Compound; Symmetry; Case; Method; Result; observed
Cu8Mg3Zr; P3m1; -; DFT-r2SCAN; "lightness in the CIE L*a*b* color space 86; color coordinate a* 0.00; CIELAB b* 4; C* (CIELAB color) 4"; -
Ag3Cl6Ni; R-3; -; r2SCAN+U; "Ag 4d PDOS per atom integrated over occupied states 9.8; centre of gravity of the occupied Ag 4d states with respect to the Fermi energy -2.33 eV; Ni 3d PDOS per atom integrated over occupied states 8.3; centre of gravity of the occupied Ni 3d states with respect to the Fermi energy -3.87 eV; Cl 3p PDOS per atom integrated over occupied states 5.6; centre of gravity of the occupied Cl 3p states with respect to the Fermi energy -2.82 eV"; -
Al4BaZn2; Cmmm; -; DFT-r2SCAN; "interband ε_2 at 3 eV 15; interband ε_2 at 5 eV 2.8"; -
AgCoSc2Sn2; P3m1; -; DFT-r2SCAN; V/N 20.1 Å^3/atom; -
HoMo2O9Sb; C2/c; -; DFT-r2SCAN; "mean Bader charge on holmium atoms 2.34 e; mean Bader charge on molybdenum atoms 2.75 e; mean Bader charge on antimony atoms 2.02 e; mean Bader charge on oxygen atoms -1.10 e"; -
F9Li2PuRb3; P-3m1; -; r2SCAN+U; magnetization 0.19 T; -
BiEr5Pt2; I4/mcm; -; DFT-r2SCAN; "average Bader volume of Er 19.1 Å^3; average Bader volume of Pt 31.8 Å^3; average Bader volume of Bi 42.1 Å^3"; -
GdNb2O6; P-1; -; DFT-r2SCAN; "C11 187 GPa; C12 93.0 GPa; C13 102 GPa; C22 179 GPa; C23 70.8 GPa; C33 235 GPa"; -
F3OV; Pna2_1; -; r2SCAN+rVV10; V/N 12.4 Å^3/atom; F3OV (P21/c): volume 13.02 Å³/atom (183 K, diffraction)
Rh2Sn; Pnma; -; DFT-r2SCAN; magnetization M 0.11 μB per atom; -
C10H8MnN6O4S2; P-1; -; r2SCAN+rVV10; "principal component of the electric field gradient at the manganese site -5.90 ×10²¹ V/m²; (V_xx − V_yy)/V_zz at the Mn site 0.18; Mn quadrupolar coupling magnitude 47.1 MHz; highest-frequency Mn NQR line 14.0 MHz; principal component of the electric field gradient at the sulfur site 19.7 ×10²¹ V/m²; (V_xx − V_yy)/V_zz at the S site 0.05"; -
K2Ru(SO4)2·6H2O; P2_1/c; -; DFT-HSE06; "calculated direct band gap 4.15 eV; calculated E_g^SOC 4.08 eV"; -
S4Sc6Sn; Cmcm; -; DFT-r2SCAN; resistivity–mean free path product along the worst axis 40.6 ×10⁻¹⁶ Ω m²; -
Br4CsGaZn; P2_1/m; -; r2SCAN+rVV10; "mean Bader charge on cesium atoms 0.86 e; mean Bader charge on zinc atoms 1.01 e; mean Bader charge on gallium atoms 0.67 e; mean Bader charge on bromine atoms -0.64 e"; -
C2Li2; Immm; -; DFT-r2SCAN; "C 2p PDOS per atom integrated over occupied states 3.3; centroid of the occupied C 2p PDOS (E_VBM = 0) -1.60 eV"; -
At2Sr; P-3m1; -; r2SCAN+rVV10; "ab-plane hole mass 1.4 m0; m_h* (∥ c) 0.37 m0"; -
SnV4Te8; F-43m; -; r2SCAN+rVV10; "absolute local spin moment on Te including SOC 0.13 Bohr magnetons; net spin magnetic moment including spin–orbit interaction 7.80 μB per formula unit"; -
O6PuRbW; Imma; -; DFT-HSE06; calculated band gap 2.37 eV; -
Cu3O6Ru; R-3; -; r2SCAN+U; "minimum Ru–O interatomic distance 1.91 angstrom; minimum Cu–O interatomic distance 1.93 angstrom"; -
Ir4Rh; R-3m; recoil-free γ-ray resonance absorption by iridium-193; DFT-r2SCAN; ⟨δ⟩ relative to Ir metal 0.14 mm/s; -
perovskite-type BRh3Sm; -; -; DFT-r2SCAN; heat of formation -0.80 eV atom⁻¹; -
C3Ga3Mn4Nb2; C2/c; -; DFT-r2SCAN; calculated band gap 0.00 eV; -
Ag2HfF8; P-3m1; -; DFT-HSE06; largest unsigned sphere-projected magnetic moment among silver sites 0.58 Bohr magnetons; -
CaNbO6Sr2; C2/m; -; DFT-r2SCAN; "d(log moment)/d(log volume) 0.30; bulk modulus B 111 GPa"; -